Calculated properties

[SevenNet-l3i5 (machine-learned potential)] Nb7WCo16 [P-43m]: heat of formation = -0.17 eV per atom
[GGA-PBEsol] GaAl3PAs3 [Pmm2], neutral P-on-Ga antisite, 32-atom cell, from the pure elements: formation energy = 2.40 eV
[GGA-PBEsol] TaWAu [P4/nmm], (100) facet, 6.6 Å film: density of states within about 0.2 eV of the Fermi energy = 0.771 states/eV per atom
[HSE06] hexagonal MoTe2: calculated widest band gap in the vicinity of the Fermi level = 1.178 eV, calculated occupied-unoccupied gap = 1.178 eV; vs measured: band gap = 0.96 eV (2H (alpha), 77 K, scanning tunneling spectroscopy)
[GGA-PBEsol] SnSi3C [R3m], (11-20) surface, 7.4 Å film (remark: doubtful: the cell isn't fully relaxed): vacuum work function = 4.61 eV
[HSE06] ordered Hf2In0.5Ga0.5 [P4/mcc], neutral Hf-on-Ga antisite defect, 24-atom cell, from the pure elements (remark: doubtful: it includes the strain energy of another functional's geometry): formation energy = 2.40 eV
[r²SCAN] CsB3H3 [Fm-3m], neutral missing B atom, 28-atom cell: total spin moment ms of the cell = 0.999 Bohr magnetons, maximum local spin moment = 0.136 Bohr magnetons
[GGA-PBEsol] gamma-CuMoO4 [P-1], F substituting for O (site 6 of 12), 1 in 24 (remark: doubtful): substitution energy E_sub = -1.12 eV
[GGA-PBEsol] Cs2MoOF5 [I4mm]: CBM effective mass = 4.91 m_0
[LDA] Ca4PdAg [P4/mmm]: density of states within about 0.4 eV of the Fermi energy = 0.532 states/eV per atom
[N12] ordered HgSe0.2Te0.8 [I-4], Au dopant on a Hg site (next to 4 Te), 1 in 15: substitution energy E_sub = 0.66 eV
[r2SCAN+rVV10] ordered W0.6Mo0.4Ge0.2Si1.8 [Fmm2], neutral missing Mo atom, 45-atom cell: density of states within about 0.4 eV of the Fermi energy = 0.126 states/eV per atom
[r²SCAN] Sr4CaS5 [I4/mmm], (100) surface, 6.3 Å film: surface energy σ = 0.99 J m-2
[rMS-RPBEl] AgAlSe2O8 [C2/m], S dopant on a Se site, 1 in 8 (remark: doubtful: it includes the strain energy of another functional's geometry): substitution energy E_sub = -3.05 eV
[GGA-PBEsol] ZnSiO3 [Ibam], Sn dopant on a Si site, 1 in 8: substitution energy E_sub = 4.82 eV
[HSE06] orthorhombic BeSiN2 [Pna21], (100) facet, 5.0 Å film: E_vac − E_VBM = 6.49 eV